When Al2In2NSb3 in P3m1, trigonal is calculated with LAK, the density of states within about 0.2 eV of the Fermi level is 0.130 states/eV per atom.

We ran r2SCAN on AgIr2La2 in Immm, orthorhombic and found that its density is 11.22 g/cm³, its mean distance to the nearest neighbour is 2.798 Å, its lattice constant a is 4.577 Å, its lattice constant b is 5.921 Å, its lattice constant c is 8.410 Å and its mean distance from the Ag site to its 4 nearest neighbours is 2.820 Å.

We ran DD-RSH-CAM on Cl3H4NPb in R3, rhombohedral (strained +2.25% in shear between [1-100] and [0001]) and found that its theoretical band gap is 4.52 eV.

When AgBa2P in R-3m, rhombohedral is calculated with PET-MAD-S 1.6 (machine-learned potential), the elastic constant C44 is 15.97 GPa, the Poisson's ratio (Hill average) is 0.262, the longitudinal speed of sound in a polycrystal is 3.013 km/s, the transverse speed of sound in a polycrystal is 1.711 km/s and the elastic Debye temperature is 168.1 K.

We ran BEEF-vdW on AsCa2ClI2Mg in Pm, monoclinic and found that its energy of formation is -1.43 eV/atom.

When In3Ga3AlAs7 in R3m is calculated with r2SCAN, the volume is 25.2 Å³/atom.

When BeOsSn in I4mm, tetragonal is calculated with MACE-MPA-0 (machine-learned potential), the energy of formation is 0.02 eV/atom.

When GaIn3O8Zn2 in R-3m, rhombohedral is calculated with PBEsol (remark: without LO-TO splitting), the top optical phonon is 603 cm-1.

In the lab, unstrained La2O3 (P-3m1) shows a highest zone-centre phonon of 408 cm⁻¹ (single crystal, Raman spectroscopy). When hexagonal lanthana in P-3m1, trigonal (+3% [11-20] uniaxial strain) is calculated with r2SCAN (remark: without LO-TO splitting), the top optical phonon is 443 cm-1.

When magnesium cyanamide in R-3m, rhombohedral (-0.5% [0001] uniaxial strain) is calculated with GW (G₀W₀@r²SCAN), the theoretical band gap is 6.44 eV.

When MgS2 in R-3m, rhombohedral is calculated with PET-MAD-S 1.6 (machine-learned potential), the volume is 20.5 Å³/atom.

When CoNiAl2 in P4/mmm is calculated with PET-OMat-S (machine-learned potential) (remark: without LO-TO splitting), the top optical phonon is 364 cm-1.

We ran rev-vdW-DF2 on K2LiSb in F-43m, cubic and found that its theoretical band gap is 1.05 eV.

We ran HSE06 on HfInNb in I4mm, tetragonal (remark: without LO-TO splitting) and found that its top optical phonon is 190 cm-1.

When aluminum thiophosphate in I-4, tetragonal (-1% isotropic strain within the (001) plane) is calculated with r2SCAN, the strain normal to the (001) plane is 1.087 %.

We ran r2SCAN on CoPt7 in I4/mmm, tetragonal and found that its density of states within about 0.2 eV of the Fermi level is 1.011 states/eV per atom, its spin polarisation near the Fermi level is -4.97 % and its largest spin moment on one atom is 2.336 μB.